Within r2SCAN, CuPd2Te2 (space group C2) is found to have a modulus of rigidity of 23 GPa and an E of 62 GPa.
antifluorite Mg2Sn (space group Fm-3m) was studied in r2SCAN, where its modulus of rigidity equals 36 GPa and its E equals 87 GPa. In the lab, Mg2Sn (Fm-3m) shows a shear modulus of 34.2 GPa (single crystal, isotropic average of measured single-crystal elastic constants).
triclinic Mg₈MoSn₇Sb₁₅I (space group P1, No. 1) was studied in r2SCAN+rVV10, where its modulus of rigidity equals 14 GPa and its E equals 37 GPa.
Tl2V3O8 (space group P4bm) was studied in r2SCAN+U, where its modulus of rigidity equals 17 GPa and its E equals 46 GPa.
tetragonal Hf₃Ge (space group I-4, No. 82) was studied in PBEsol, where its modulus of rigidity equals 66 GPa and its E equals 169 GPa.
Within r2SCAN+rVV10, rhombohedral Sc₅Se₆S₂ (space group R-3m, No. 166) is found to have a modulus of rigidity of 28 GPa and an E of 71 GPa.
rhombohedral PdZr₈SbAs₃Te₈ (space group R-3m, No. 166) was studied in r2SCAN, where its modulus of rigidity equals 31 GPa and its E equals 79 GPa.
Within r2SCAN+rVV10, cubic Y₄Bi₃Sb (space group Pm-3m, No. 221) is found to have a modulus of rigidity of 38 GPa and an E of 95 GPa.